- Ni8Al3C (space group P422): r2SCAN minimum optical phonon frequency ω_min at the Γ point (imaginary modes negative) 21.01 cm⁻¹
- Ge5SSe2Te2 (space group R3m): vdW-DF2 E_form -0.26 eV atom⁻¹
- Ge5SSe3Te (space group R3m): PET-OMat-S (machine-learned potential) (remark: without LO-TO splitting) highest-frequency Γ mode without LO–TO splitting 244 cm⁻¹
- Ca2Zn3Se3TeS (space group Cm): HSE06 D_calc 4.300 g cm⁻³, mean distance to the closest neighbouring atom 2.505 angstrom, unit-cell parameter a 15.47 angstrom, b lattice parameter 4.188 angstrom, unit cell dimension c 11.02 angstrom, lattice angle β of the conventional cell 133.3 °
- MgY2 (space group P4/mmm): HSE06 mean atomic volume 30.0 Å^3/atom
- AlN (space group F-43m), uniaxial strain ε = -0.75% along [111]: GW (G0W0@HSE06) calculated energy gap 5.31 eV; vs experiment: unstrained AlN (zincblende, F-43m): band gap 5.4 eV (0 K)
- CdZnSeTe (space group R3m): PET-OMat-S (machine-learned potential) (remark: without LO-TO splitting) highest-frequency Γ mode without LO–TO splitting 171 cm⁻¹
- AgAuCl4 (space group C2/c), +2% biaxial strain in the (001) plane: r2SCAN+D3(BJ) first-shell Au bond distance (max.) 2.310 angstrom, strain along the (001) plane normal -2.507 %
- NaTlFe2Te4 (space group C2): r2SCAN (remark: doubtful: it relaxed to a cell whose proportions differ from the given one's by over 8%) magnetization M 0.00 μ_B/atom
- Mg2CdHgZnSe5 (space group Cm): SevenNet-l3i5 (machine-learned potential) minimum optical phonon frequency ω_min at the Γ point (imaginary modes negative) 30.41 cm⁻¹
- TaWAl (space group Fmm2): PBEsol E_form -0.07 eV atom⁻¹
- KZn2BSe3Cl2 (space group R32): N12 mean atomic volume 27.8 Å^3/atom
- rock salt NbC (space group Fm-3m), sheared by +1.8% between the [110] and [001] axes: PBEsol+DMFT calculated energy gap 0.00 eV; vs experiment: unstrained NbC (Fm-3m): band gap 0 eV (a metal, no gap)
- Rb3Cu2I5 (space group Immm): r2SCAN (remark: doubtful) direction-averaged hole mass m_h (harmonic mean) 1.128 m_e
- Zr2NbAu (space group P4/mmm): WC N(E) within ~0.2 eV of E_F 1.038 states/eV per atom
- V2Mn (space group I4/mmm), -0.5% (110) biaxial strain: HSE06 (remark: without LO-TO splitting) highest-frequency Γ mode without LO–TO splitting 404 cm⁻¹
- Cu2GaAlO4 (space group P-3m1): HSEsol calculated direct band gap 3.852 eV
- Ag3C3N3Te2S (space group Cm): LDA average electron effective mass 0.33 m_e
- LaBr2 (space group R3m), -1.2% (0001) biaxial strain: r2SCAN+D3(BJ) minimum optical phonon frequency ω_min at the Γ point (imaginary modes negative) 85.32 cm⁻¹
- La2Cu2GeAl (space group P-6m2): PET-OMat-S (machine-learned potential) stiffness matrix element C44 25.13 GPa, ν_H 0.348, polycrystalline longitudinal sound velocity 3.967 km s⁻¹, transverse acoustic velocity v_T in polycrystalline form 1.917 km s⁻¹, Debye temperature Θ_D from the average sound velocity 226.0 K
- Ga2TeS4 (space group C2/m): SevenNet-0+D3(BJ) (machine-learned potential) shear modulus (VRH average) 12.26 GPa, Young's modulus (Voigt–Reuss–Hill average) 29.90 GPa, maximum zone-centre vibrational frequency of the computational cell 350.5 cm⁻¹, ν_H 0.219
- Pd4AuSn (space group C2/m), uniaxial strain ε = -0.75% along [001]: HSE06 calculated energy gap 0.00 eV
- Rb2LiZrOF5 (space group I4mm): PBEsol bulk modulus B 38 GPa
- 1T-HfTe2: vdW-DF3-opt2 N(E) within ~0.4 eV of E_F 0.292 states/eV per atom
- Ta3Cr (space group P4/mmm), -2% (100) biaxial strain: PET-OMat-S (machine-learned potential) (remark: without LO-TO splitting) highest-frequency Γ mode without LO–TO splitting 253 cm⁻¹
- Pd5In (space group P-62m): HSE06 E_form -0.45 eV atom⁻¹
- Mg4Mn4Si3Ge (space group I4mm), +1.5% strain along [110], no Poisson relaxation: HSE06 (remark: not the ground state) calculated energy gap 0.00 eV
- Ba2SrZr3O9 (space group P3m1), same cell size and shape as Ba2SrTi3O9: HSE06 calculated energy gap 5.12 eV
- Mo3Pb (space group Pm-3n): SG4 N(E) within ~0.2 eV of E_F 0.640 states/eV per atom
- Ag2P2O7 (space group C2/m): MACE-MPA-0 (machine-learned potential) minimum optical phonon frequency ω_min at the Γ point (imaginary modes negative) 19.18 cm⁻¹
- In2Al2P3Sb (space group R3m), +1% biaxial strain in the (11-20) plane: HSE06 calculated direct band gap 1.008 eV, strain energy E_s 2.218 meV per atom, half-trace of the in-plane stress tensor (compression negative) 1.402 GPa
- LaCu2B2C (space group I4/mmm): WC N(E) within ~0.2 eV of E_F 0.426 states/eV per atom